DFT results

r2SCAN gives rock-salt InN (space group Fm-3m) a volume of 12.6 Å³/atom. In experiments on InN (P63mc), the volume is 15.39 Å³/atom (diffraction).

rev-vdW-DF2 gives Ba2N (space group P-6m2, No. 187) a crystal density of 4.75 g/cm3, a decomposition energy (negative if stable) of 154 meV per atom and a total density of states (TDOS) at E_F of 0.62 per eV per atom.

r2SCAN gives CuRu2O4 (space group Fd-3m, No. 227) a maximum on-site magnetic moment of 0.89 μB, a μ_0M of 0.46 T, a Fermi-level spin polarization magnitude of 100 % and an E(lowest non-FM order) − E(FM) of 26 meV per magnetic atom.

HSE06 gives LiBaYMg2Ag2Sb4 (space group P21/m) a theoretical band gap E_g of 0.43 eV.

Boltzmann equation in the hybrid HSE06 predicts that CuZnO2 (space group P-4m2) (temperature: 300) (remark: without scattering by spins) has a HSE06-BTE ⟨κ_l⟩ at 300 K of 19.15 W m⁻¹ K⁻¹, a phonon thermal conductivity κ_ph in the direction where it is lowest, from the Boltzmann equation with HSE06 at 300 K of 15.63 W m⁻¹ K⁻¹ and a lattice thermal conductivity anisotropy ratio κ_max/κ_min at 300 K (BTE, HSE06) of 1.34.

linear response in r²SCAN predicts that Ca2BeSi3 (space group P6/mmm) (spin-orbit: if heavy) has a total EPC strength of 0.48.

r²SCAN+rVV10 predicts that NaLa3GeTe3 (space group Pm-3m, No. 221) has a formation energy per atom of -1.56 eV per atom.

perturbation theory (r²SCAN) gives Ag2In2Te3Se (space group C2, No. 5) (temperature: 900, bands: hse06, carriers: holes, doping: 19) an AMSET input high-frequency relative permittivity of 9.5.

PBEsol gives Sc3HfN4 (space group Cmmm) a bulk modulus of 231 GPa.

r²SCAN with independent particles and HSE06's gap gives GdAu3O6 (space group I4_1/a, No. 88) (gap: HSE06, wavelength: 589, thickness: 500) a polarization-dependent absorption edge shift of 0.01 eV, an abs. coeff. (589 nm) of 0.00 per μm, a maximum theoretical power conversion efficiency (PCE) of a solar absorber layer 500 nm thick of 2.3 %, an IPA optical dielectric constant of 5.86 and a ν_d of 15.3.

HSE06 predicts that ZrTiRu2Rh2Al2 (space group I-42d) has a theoretical band gap E_g of 0.36 eV.

r2SCAN gives Hf3Cu4Si2 (space group P-62m, No. 189) an elastic shear modulus of 90 GPa and an elastic modulus of 227 GPa.

r2SCAN gives Sc3HfIr8Al4 (space group Pm-3m, No. 221) a volume of 15.1 Å³/atom.

r2SCAN predicts that the (311) surface of Zr4Pt2N (space group Fd-3m) has a surface energy per unit area of 2.14 J m-2.

HSE06 gives LiSiB6 (space group Imma) a theoretical E_g (direct) of 2.75 eV.

HSE06 predicts that Sr2CuBi (space group Fm-3m, No. 225) has a theoretical E_g (direct) of 0.35 eV.